Calculated properties

Task: estimate the r2SCAN+U result for triclinic CaY<sub>7</sub>Cr<sub>8</sub>Te<sub>8</sub>O<sub>48</sub> [P-1].
Answer: theoretical density 5.38 g cm⁻³, formation energy with respect to competing phases 6 meV atom⁻¹ and density of states at the Fermi energy 0.21 per eV per atom

Task: estimate the r2SCAN meta-GGA result for hexagonal Hf<sub>3</sub>Al<sub>3</sub>C<sub>5</sub> [P6<sub>3</sub>/mmc].
Answer: atomic volume 11.9 Å³/atom

Task: estimate the r2SCAN+rVV10 result for SrZnO2 [Pnma].
Answer: bulk modulus B 106 GPa

Q: What does r2SCANh give for orthorhombic Ti<sub>7</sub>RuO<sub>16</sub> [Immm]?
A: The theoretical bandgap is 1.71 eV.

Q: What does r2SCAN meta-GGA give for monoclinic K<sub>2</sub>Hf<sub>3</sub>Se<sub>6</sub> [C2/m]?
A: The theoretical density is 6.09 g cm⁻³, the formation energy with respect to competing phases is 5 meV atom⁻¹, the E<sub>coh</sub> per atom is 4.83 eV per atom and the density of states at the Fermi energy is 0.35 per eV per atom.

Q: What does r2SCAN meta-GGA give for Rh6Pd5 [P-1]?
A: The formation energy is 0.09 eV per atom.

Task: estimate the DFT (PBEsol) result for rock-salt yttrium antimonide [Fm-3m].
Answer: bulk modulus B 66 GPa
Experimentally, it has a bulk modulus of 58 GPa (synchrotron powder X-ray diffraction under pressure).

Task: estimate the r2SCAN meta-GGA result for the (01-12) surface of Sc2O [P-3m1].
Answer: E<sub>vac</sub> − E<sub>F</sub> 2.87 eV